formula	symmetry	system	observed	method	average volume per atom [Å^3/atom]
Ga2 O4 Se1 Ti1	No. 57	-	-	r2SCAN+U+rVV10	13
Ti2Mo	I4/mmm	-	-	DFT (r2SCAN)	17
Cr4S5	Cmcm	-	-	DFT (r2SCAN)	17
WN2	P21/c	no spin	WN2 (R-3m): volume 13.18 Å³/atom (diffraction)	DFT (r2SCAN)	10
B3 Bi1 Cs4 N6	No. 229	-	-	DFT (r2SCAN)	20
Cr1 In1 O3	No. 62	-	-	r2SCAN+U	11
Te (tellurium)	No. 166	-	Te (P3121): volume 33.99 Å³/atom (diffraction)	r2SCAN+D4	32
Al2 Bi1 Sb1	No. 3	-	-	r2SCAN+rVV10	28
Mo5 S16	No. 1	-	-	r2SCAN+rVV10	22
Ag2 Ga1 Ir1	No. 129	-	-	DFT (r2SCAN)	16
InNbRuS5	P1	-	-	r2SCAN+rVV10	20
Cu3 Ni1 O6	No. 5	-	-	r2SCAN+U	10
HgCd2Te3	Imm2	-	-	DFT (r2SCAN)	35
GaNbSbO5	C2/c	-	-	r2SCAN+rVV10	13
Rb2B4O7 (rubidium tetraborate)	No. 2	-	volume 12.80 Å³/atom (diffraction)	DFT (r2SCAN)	13
La2NiRuO6	P21/c	-	volume 12.25 Å³/atom (diffraction)	DFT (r2SCAN)	12
Cu1 O3 W1	No. 2	-	-	DFT (r2SCAN)	13
Ge2 In3	No. 147	-	-	DFT (r2SCAN)	25
LiMn2O4 (lithium manganese oxide)	No. 198	-	LiMn2O4 (Fd-3m): volume 10.02 Å³/atom (diffraction)	r2SCAN+U	10
InSbSiSe5	P21/c	-	-	r2SCAN+rVV10	27
I5 O3 W3	No. 14	no spin	-	r2SCAN+rVV10	28
Ge3 La3 Sc1	No. 15	-	-	DFT (r2SCAN)	28
Ge1 Mn3 Zr2	No. 194	-	-	DFT (r2SCAN)	17
Zr3TiN5	Cm	-	-	DFT (r2SCAN)	13
Ge3C3Sb2	P3m1	-	-	r2SCAN+rVV10	21
Be3N2 (beryllium nitride)	No. 166	-	Be3N2 (Ia-3): volume 6.75 Å³/atom (diffraction)	DFT (r2SCAN)	8
Be1 F7 P1	No. 148	-	-	r2SCAN+rVV10	13
Hf1 La1 O5 Sc1	No. 62	-	-	DFT (r2SCAN)	13
Hf2 N1 Ni5	No. 51	-	-	DFT (r2SCAN)	12
C49 TiSi2	Cmcm	no spin	TiSi2 (Fddd): volume 14.14 Å³/atom (diffraction)	DFT (r2SCAN)	14
Hg1 Ni5 O6	No. 166	-	-	r2SCAN+U	10
Al6 C3 N2	No. 166	-	volume 11.08 Å³/atom (diffraction)	DFT (r2SCAN)	11